HSE06@PBE predicts that ordered NaAgSe0.25S0.25Te0.5 [No. 107] has a theoretical band gap Eg of 0.9 eV.
PBEsol predicts that CoCu3 [No. 187] has an average volume per atom of 11 Å³ per atom.
Stillinger-Weber (force field) predicts that ordered Hg0.25Cd0.75S0.5Se0.5 [No. 156] has an incompressibility of 58 GPa.
GW (G0W0 from PBE) predicts that rock-salt LiCl [No. 225] has a theoretical band gap Eg of 9.2 eV. Experimentally, LiCl (Fm-3m) has a band gap of 9.4 eV.
PET-OMat-S (machine-learned potential) predicts that Ta2W3 [No. 69] has an average volume per atom of 17 Å³ per atom.
PBE predicts that a 2D sheet of GeSe has a CBM depth below vacuum of 4.7 eV.
SevenNet-l3i5 (machine-learned potential) predicts that SiPb [Pm-3m] has a formation energy of 0.6 eV atom⁻¹.
PBE+U predicts that ReCrO4 [No. 12] has an average volume per atom of 11 Å³ per atom. Experiment gives it a volume of 10.23 Å³/atom (diffraction).
SevenNet-0 (machine-learned potential) gives B2NP [No. 160] ((0001) in-plane biaxial strain of +3%) a min. optical phonon freq. at Γ (imag. as negative) of 268.6 cm-1.
PBEsol gives ordered BaTe0.75Se0.25 [No. 221] a min. optical phonon freq. at Γ (imag. as negative) of 41.15 cm-1, an average electronic part of the relative permittivity of 6.141, a long-wavelength index of refraction (isotropic average) of 2.478 and a ne − no of 0.000.
HSE06@PBE predicts that ordered Cd0.25Mg0.75O [No. 115] has a theoretical band gap Eg of 3.1 eV.
r2SCAN predicts that Pb3V2Ge4O14 [No. 150] has a max. atomic spin moment ms of 1.790 μB.
MS2 gives ordered YIn0.5Ga0.5O3 [No. 187] (at 8 GPa) a theoretical direct gap Eg,dir of 3.196 eV.
LDA predicts that InAlGaAs3 [Cm] has an average volume per atom of 24 Å³ per atom.
PBEsol predicts that Zn5S4Se [R3m] (-0.5% uniaxial strain along [1-100]) has an average volume per atom of 20 Å³ per atom.
LDA predicts that LiOH [No. 129] has an average electronic part of the relative permittivity of 2.426, a long-wavelength index of refraction (isotropic average) of 1.558 and a ne − no of -0.046. Experiment gives it a refractive index of 1.46 (tetragonal, at 589 nm, single value for anisotropic crystal).
PET-OMat-S (machine-learned potential) gives AuCoIn2Sn6 [C2] an incompressibility of 51 GPa.
r2SCAN+rVV10 gives K2BiPb3 [No. 166] (remark: doubtful) an electronic density of states near the Fermi level (within about 0.2 eV) of 0.462 states/eV per atom.
PBE+D3(BJ) predicts that Al2SeS [P-6m2] (P-6m2 order with 0% unlike pairs) has a ρ of 2.983 g/cm^3, an average nearest-neighbor distance ⟨dNN⟩ of 2.382 angstrom, a lattice constant a of 3.638 angstrom and a cell length c of 32.05 angstrom.
PBE+D3(BJ) predicts that ordered SnS1.25Se0.75 [No. 156] ((0001) in-plane biaxial strain of -1.5%) has a theoretical band gap Eg of 0.2 eV. In experiments on unstrained SnS1.25Se0.75 (alloy, P-3m1), the optical gap is 1.71 eV (300 K, piezoreflectance).
PBE gives ordered Sn0.125Ge0.875 [No. 38] (uniaxial strain ∥ [100]: +2%) an electronic density of states near the Fermi level (within about 0.2 eV) of 0.045 states/eV per atom.
rev-vdW-DF2 gives S [No. 154] (+1.5% equibiaxial strain in (0001), other strain components zero) a hole conductivity effective mass (directional harmonic mean) of 1.591 m₀, an energy relative to the unstrained structure of 0.574 meV/atom and an avg. in-plane stress (+ = tension) of 0.350 GPa.
PBEsol predicts that Pt2GaSb [No. 31] ((001) in-plane biaxial strain of -1.2%) has a lattice constant a of 3.778 angstrom, a lattice parameter b of 5.934 angstrom, a cell length c of 6.255 angstrom, a ρ of 13.77 g/cm^3, an average nearest-neighbor distance ⟨dNN⟩ of 2.572 angstrom and a minimum first-shell coordination distance d_min of Sb of 2.646 angstrom.
MS2 gives Cr2AlC MAX phase an electronic density of states near the Fermi level (within about 0.2 eV) of 0.615 states/eV per atom.
PBE gives HfNbC2 [No. 123] a lattice constant a of 3.227 angstrom, a cell length c of 4.553 angstrom, a ρ of 10.35 g/cm^3 and an average nearest-neighbor distance ⟨dNN⟩ of 2.277 angstrom.
PBEsol predicts that CsO [No. 71] (uniaxial strain ∥ [001]: +3%) (remark: without LO-TO splitting) has a highest-frequency Γ mode without LO–TO splitting of 833 cm-1. In experiments on unstrained CsO (Immm), the highest zone-centre phonon is 742 cm⁻¹ (by Raman scattering).
PBE gives Cu2AlSn [No. 187] (same cell size and shape as Au2AlSn) (remark: doubtful) an electronic density of states near the Fermi level (within about 0.2 eV) of 0.338 states/eV per atom.
PBE0 predicts that ordered Si0.5Sn0.5 [No. 8] has a theoretical band gap Eg of 1.1 eV.
PBEsol predicts that IrAgCd4Al2 [R3m] (at 20 GPa) has an electronic density of states near the Fermi level (within about 0.2 eV) of 0.248 states/eV per atom.
LDA predicts that ScSbSe2Te [No. 160] has a theoretical band gap Eg of 1.0 eV.
Tersoff (force field) predicts that SiC [Amm2] (+2% biaxial strain in the (001) plane) has a min. optical phonon freq. at Γ (imag. as negative) of 275.6 cm-1.
rev-vdW-DF2 gives Ga4TeSe2S [Cm] (+2.4% biaxial strain in the (001) plane) an electron effective mass of 0.19 m₀.